DFT results

VO(OH) (P-1) was studied in r2SCAN+U+rVV10, where its V/N equals 9.1 Å³ per atom. Experimentally, UO3 (P-1) has a density of 8.7 g/cm³ (triclinic). Within r2SCAN+rVV10, triclinic UO3 (No. 2) is found to have a density of 8.51 g/cm³ and a cohesive energy per atom of 6.81 eV/atom. orthorhombic CaO6 (No. 70) was studied in DFT-r2SCAN, where its calculated minimum vertical gap between the valence and conduction bands equals 1.76 eV. In experiments on CaMn2O4 (Pbcm), the volume is 10.91 Å³/atom (300 K, diffraction). Within r2SCAN+rVV10, CaMn2O4 (Ama2) is found to have a V/N of 10.6 Å³ per atom. trigonal CaMnNi2P2 (No. 164) was studied in DFT-r2SCAN, where its density equals 5.15 g/cm³, its cohesive energy per atom equals 4.38 eV/atom and its density of states at the Fermi level equals 0.42 per eV per atom. 2H-AuAlO2 (P63/mmc) was studied in DFT-r2SCAN, where its formation energy equals -2.08 eV/atom. Within DFT-r2SCAN, half-Heusler HfPtSn is found to have a density of 12.84 g/cm³, an energy above the lowest-energy combination of other phases of -227 meV atom⁻¹ and a cohesive energy per atom of 6.19 eV/atom. Within r2SCAN+rVV10, tetragonal Sr2Cu3O4Br2 (No. 139) is found to have a formation energy of -1.69 eV/atom. Within DFT-r2SCAN, tetragonal CeNi2Si2 (No. 139) is found to have a density of 6.78 g/cm³, a cohesive energy per atom of 5.33 eV/atom and a density of states at the Fermi level of 0.741 per eV per atom. monoclinic Co2Ga2Se2S3 (No. 5) was studied in a study of an altermagnet's splitting in HSE06 (with r2SCAN's k-mesh correction), where its average altermagnetic spin splitting (HSE06) equals 0.154 eV. Within DFT-PBEsol, trigonal Tl2HgO2 (No. 164) is found to have a density of 9.49 g/cm³. Within DFT-HSE06, monoclinic Li2GeN2 (No. 14) is found to have a calculated electronic band gap of 4.23 eV.